DFT results

When Bi1 Cl1 S2 Sn1 (C2/m, monoclinic) is calculated with r²SCAN+rVV10 shifted to the HSE06 gap, the principal refractive index at 589 nm (axis inclined 32° to c) is 3.39, the index of refraction for b-polarized light (589 nm) is 3.79 and the principal refractive index at 589 nm (30° from a) is 4.34.
We ran r²SCAN+rVV10 on Rb4Y3USe8 (R-3m) and found that its m_e* is 0.51 m0.
When B4 Hf1 Ni2 (Immm, orthorhombic) is calculated with r2SCAN (remark: metallic, and in good metals electrons carry most of the heat), the ratio of bulk to shear moduli (K/G) is 1.68, the longitudinal speed of sound is 7.05 km/s, the shear-wave speed c_s is 4.06 km/s, the average speed of sound is 4.51 km/s, the Debye temperature θ_D is 647 K and the lower limit of lattice thermal conductivity is 2.0 W m-1 K-1.
We ran HSE06 on Cl8 Co2 Rb1 Sc1 (C2/m, monoclinic) and found that its theoretical E_gap is 4.21 eV.
When Ca1 Mg2 Rh1 (Pnma, orthorhombic) is calculated with r2SCAN, the average Bader charge of Ca is 1.29 e, the average Bader charge of Mg is 1.24 e and the average Bader charge of Rh is -3.77 e.
We ran r²SCAN+rVV10 on Nb2PdSe6 (C2/m) and found that its L* is 68, its colour parameter a* is 1, its b* value is 0.00 and its C* is 1.
When Bi1 In3 O8 Sr2 (R3m, rhombohedral) is calculated with r2SCAN, the average Bader charge of Sr is 1.59 e, the average Bader charge of Bi is 1.77 e, the average Bader charge of In is 1.92 e and the average Bader charge of O is -1.34 e.
We ran r2SCAN on Sb1 Ta1 Zr1 (I4/mmm, tetragonal) (remark: metallic, and in good metals electrons carry most of the heat) and found that its ratio of bulk to shear moduli (K/G) is 2.96, its longitudinal speed of sound is 4.44 km/s, its shear-wave speed c_s is 2.14 km/s, its average speed of sound is 2.41 km/s, its Debye temperature θ_D is 260 K and its lower limit of lattice thermal conductivity is 0.64 W m-1 K-1.
We ran r²SCAN+U on F1 O1 V1 (C2, monoclinic) and found that its average Bader charge of V is 2.00 e, its average Bader charge of O is -1.22 e and its average Bader charge of F is -0.78 e.
When Ru6Ga5Al (Cmmm) is calculated with r2SCAN, the ΔE_f is -0.39 eV atom⁻¹.
We ran r²SCAN shifted to the HSE06 gap on ordered Hg0.5Zn0.5S (Cm, monoclinic) and found that its theoretical energy difference ΔE (absorption onset minus band gap) is 0.08 eV, its direct optical absorption onset E_onset at 10 μm⁻¹ is 2.78 eV, its 589 nm absorption coefficient due to k-conserving transitions is 5.6 per μm and its photovoltaic efficiency limit of a 0.5 μm film from direct optical transitions is 28.8 %.
When Rh2AuZn8 (C2/m) is calculated with r2SCAN, the NN Rh–Zn separation is 2.50 Å, the first-neighbor distance r(Zn–Zn) is 2.60 Å and the NN Au–Zn separation is 2.65 Å.
When Ac2 K3 O6 Y1 (C2/m, monoclinic) is calculated with r²SCAN shifted to the HSE06 gap, the direct optical absorption onset E_onset at 1 μm⁻¹ is 5.08 eV, the theoretical energy difference ΔE (absorption onset minus band gap) is 0.32 eV, the direct optical absorption onset E_onset at 10 μm⁻¹ is 5.46 eV, the 589 nm absorption coefficient due to k-conserving transitions is 0.00 per μm and the photovoltaic efficiency limit of a 0.5 μm film from direct optical transitions is 0.0 %.
When Cs4ThMo4O16 (P2/c) is calculated with r2SCAN, the V/N is 19.4 A^3/atom. Experimentally, Cs4ThMo4O16 (P2/c) has a volume of 19.25 Å³/atom (293 K, diffraction).
We ran r2SCAN on ordered Ca2Hg0.5Cd0.5Pb (R-3m, rhombohedral) and found that its ΔE_f is -0.65 eV atom⁻¹.
We ran r²SCAN+U on Al1 F6 Fe1 K1 (C2/c, monoclinic) and found that its magnetic moment at the Fe site is 3.50 Bohr magnetons.
We ran r²SCAN+rVV10 on Hf1 Se6 Ti2 (P-31m, trigonal) and found that its 450 nm reflectance is 27 %, its 550 nm reflectance is 37 %, its 633 nm reflectance is 48 % and its 650 nm reflectance is 48 %.
We ran r2SCAN on Y3CuS (Pnma) and found that its hyperbolic window width is 0.00 eV and its mean interband ε″ (800–2500 nm) is 32.
When O6 Sn1 Te1 Zn1 (P321, trigonal) is calculated with r2SCAN, the ΔE_hull is 0.0 meV atom⁻¹, the E_coh is 4.15 eV atom⁻¹, the density ρ is 6.51 g cm⁻³ and the formation energy with SOC is -1.466 eV atom⁻¹.
We ran r2SCAN on La1 Pd1 Si1 (I41md, tetragonal) and found that its ΔE_f is -0.99 eV atom⁻¹.
When Ca1 O2 Tl2 (R-3m, rhombohedral) is calculated with r²SCAN+rVV10, the in-plane electron effective mass m*_ab is 0.59 m0 and the m_e* along c is 2.5 m0.
When Rh5 Sn1 Y2 Zn2 (P4/mbm, tetragonal) is calculated with r2SCAN, the 450 nm reflectance is 47 %, the 550 nm reflectance is 53 %, the 633 nm reflectance is 58 % and the 650 nm reflectance is 58 %.
When Cr1 S3 Sc1 (R-3, rhombohedral) is calculated with r²SCAN shifted to the HSE06 gap, the theoretical energy difference ΔE (absorption onset minus band gap) is 0.31 eV, the direct optical absorption onset E_onset at 10 μm⁻¹ is 2.16 eV, the 589 nm absorption coefficient due to k-conserving transitions is 5.0 per μm and the photovoltaic efficiency limit of a 0.5 μm film from direct optical transitions is 17.8 %.
We ran r2SCAN on Cu5 Pd3 (Cmmm, orthorhombic) and found that its average Bader charge of Pd is -0.31 e and its average Bader charge of Cu is 0.19 e.